Relaxed structures from a DFT study of SiGe (F-43m) with O on 3.12% of the Ge sites (7.3×10²⁰ cm⁻³); ordered alloy, periodic array of neutral dopants, at the undoped r2SCAN lattice

They can include metastable forms, forms that only their symmetry keeps from distorting, and reference structures, such as a clean host or a free molecule. Many lattices were held, and may come from another functional.

A doped cell (31 Ge, 1 O and 32 Si atoms), relaxed in r2SCAN on the undoped crystal's lattice:
64
Lattice="11.0936 0 0 0 11.0936 0 0 0 11.0936" pbc="T T T"
Ge 8.428 2.683 0.015
Ge 5.536 5.536 -0.001
Ge 2.683 8.428 0.015
Ge 8.325 8.325 0.06
Si 1.263 1.263 1.088
Si 9.767 9.767 1.327
Si 6.961 1.361 1.397
Si 4.142 4.142 1.387
Si 9.709 4.17 1.385
Si 6.917 6.917 1.403
Si 1.361 6.961 1.397
Si 4.17 9.709 1.385
Ge 11.078 2.683 2.666
Ge 2.683 11.078 2.666
Ge 5.552 2.762 2.756
Ge 8.31 5.534 2.784
Ge 2.762 5.552 2.756
Ge 5.534 8.31 2.784
Ge 11.034 8.325 2.769
Ge 8.325 11.034 2.769
Si 4.123 1.378 4.104
Si 9.697 1.361 4.132
Si 1.378 4.123 4.104
Si 1.361 9.697 4.132
Si 6.926 4.141 4.167
Si 4.141 6.926 4.167
Si 9.691 6.917 4.176
Si 6.917 9.691 4.176
Ge 0.005 0.005 5.535
Ge 2.786 2.786 5.512
Ge 8.338 2.762 5.541
Ge 5.551 5.551 5.543
Ge 2.762 8.338 5.541
Ge 5.536 0.001 5.558
Ge 0.001 5.536 5.558
Ge 8.31 8.31 5.56
Si 1.406 1.406 6.902
Si 4.169 4.169 6.925
Si 9.709 9.709 6.924
Si 6.989 1.378 6.97
Si 9.706 4.142 6.952
Si 6.926 6.926 6.953
Si 1.378 6.989 6.97
Si 4.142 9.706 6.952
Ge 2.768 0.04 8.326
Ge 0.04 2.768 8.326
Ge 5.581 2.786 8.308
Ge 2.786 5.581 8.308
Ge 8.338 5.552 8.332
Ge 5.552 8.338 8.332
Ge 11.078 8.428 8.411
Ge 8.428 11.078 8.411
Si 4.192 1.406 9.688
Si 6.989 4.123 9.715
Si 1.406 4.192 9.688
Si 4.123 6.989 9.715
Si 9.697 6.961 9.733
Si 6.961 9.697 9.733
Si 10.006 1.263 9.83
Si 1.263 10.006 9.83
O 0.468 0.468 10.626
Ge 5.558 0.005 11.088
Ge 2.768 2.768 11.054
Ge 0.005 5.558 11.088

A doped cell (31 Ge, 1 O and 32 Si atoms), relaxed in r2SCAN on the undoped crystal's lattice:
64
Lattice="11.0936 0 0 0 11.0936 0 0 0 11.0936" pbc="T T T"
O 0 0 0
Ge 5.547 0 0
Ge 2.722 2.722 -0.001
Ge 8.372 2.722 0.001
Ge 0 5.547 0
Ge 5.547 5.547 0
Ge 2.722 8.372 0.001
Ge 8.372 8.372 -0.001
Si 1.246 1.246 1.246
Si 9.848 9.848 1.246
Si 6.937 1.387 1.387
Si 4.137 4.137 1.386
Si 9.707 4.156 1.387
Si 1.387 6.937 1.387
Si 6.957 6.957 1.386
Si 4.156 9.707 1.387
Ge 2.722 -0.001 2.722
Ge 8.372 0.001 2.722
Ge -0.001 2.722 2.722
Ge 0.001 8.372 2.722
Ge 5.544 2.772 2.772
Ge 2.772 5.544 2.772
Ge 8.322 5.549 2.772
Ge 5.549 8.322 2.772
Si 4.137 1.386 4.137
Si 1.386 4.137 4.137
Si 9.708 6.957 4.137
Si 6.957 9.708 4.137
Si 9.707 1.387 4.156
Si 6.933 4.161 4.161
Si 4.161 6.933 4.161
Si 1.387 9.707 4.156
Ge 0 0 5.547
Ge 5.547 0 5.547
Ge 2.772 2.772 5.544
Ge 8.322 2.772 5.549
Ge 0 5.547 5.547
Ge 5.547 5.547 5.547
Ge 2.772 8.322 5.549
Ge 8.322 8.322 5.544
Si 1.387 1.387 6.937
Si 4.161 4.161 6.933
Si 6.933 6.933 6.933
Si 9.707 9.707 6.937
Si 6.957 1.386 6.957
Si 9.708 4.137 6.957
Si 1.386 6.957 6.957
Si 4.137 9.708 6.957
Ge 5.549 2.772 8.322
Ge 2.772 5.549 8.322
Ge 8.322 5.544 8.322
Ge 5.544 8.322 8.322
Ge 2.722 0.001 8.372
Ge 8.372 -0.001 8.372
Ge 0.001 2.722 8.372
Ge -0.001 8.372 8.372
Si 4.156 1.387 9.707
Si 6.957 4.137 9.708
Si 1.387 4.156 9.707
Si 9.707 6.937 9.707
Si 4.137 6.957 9.708
Si 6.937 9.707 9.707
Si 9.848 1.246 9.848
Si 1.246 9.848 9.848

A doped cell (31 Ge, 1 O and 32 Si atoms), relaxed in r2SCAN on the undoped crystal's lattice:
64
Lattice="11.0936 0 0 0 11.0936 0 0 0 11.0936" pbc="T T T"
O 0.006 1.15 0
Ge 8.309 2.821 0.034
Ge 0.002 5.546 0.002
Ge 5.548 5.556 0.001
Ge 2.763 8.288 0.018
Ge 5.549 11.092 0.002
Si 1.162 1.544 1.16
Si 9.919 9.625 1.18
Si 6.964 1.366 1.383
Si 4.187 4.148 1.398
Si 9.675 4.218 1.422
Si 1.417 6.88 1.417
Si 6.918 6.953 1.401
Si 4.124 9.723 1.374
Ge 2.609 0.042 2.608
Ge 8.458 11.045 2.64
Ge 5.56 2.741 2.777
Ge 11.063 2.822 2.79
Ge 2.802 5.513 2.802
Ge 8.29 5.583 2.807
Ge 0.019 8.288 2.763
Ge 5.531 8.354 2.773
Si 4.097 1.365 4.097
Si 9.714 1.366 4.133
Si 1.374 9.724 4.124
Si 6.981 9.72 4.118
Si 1.398 4.148 4.186
Si 6.926 4.144 4.171
Si 4.168 6.944 4.167
Si 9.696 6.953 4.179
Ge 0.002 -0.001 5.548
Ge 5.549 0.007 5.548
Ge 8.322 2.743 5.537
Ge 5.549 5.549 5.548
Ge 0.002 5.555 5.548
Ge 2.773 8.354 5.531
Ge 2.777 2.742 5.56
Ge 8.325 8.354 5.567
Si 4.172 4.144 6.925
Si 9.7 4.148 6.912
Si 6.93 6.944 6.93
Si 1.401 6.953 6.918
Si 1.384 1.365 6.964
Si 7.001 1.365 7
Si 4.117 9.72 6.98
Si 9.724 9.724 6.973
Ge 5.539 2.743 8.321
Ge 0.036 2.822 8.308
Ge 8.296 5.514 8.296
Ge 2.808 5.583 8.289
Ge 11.079 8.289 8.335
Ge 5.567 8.354 8.324
Ge 8.489 0.042 8.488
Ge 2.641 11.045 8.458
Si 4.134 1.367 9.714
Si 6.912 4.148 9.7
Si 1.423 4.219 9.675
Si 9.681 6.88 9.682
Si 4.179 6.953 9.695
Si 6.973 9.724 9.724
Si 9.939 1.543 9.937
Si 1.18 9.624 9.918
Ge 2.791 2.823 11.063
Ge 8.336 8.289 11.079
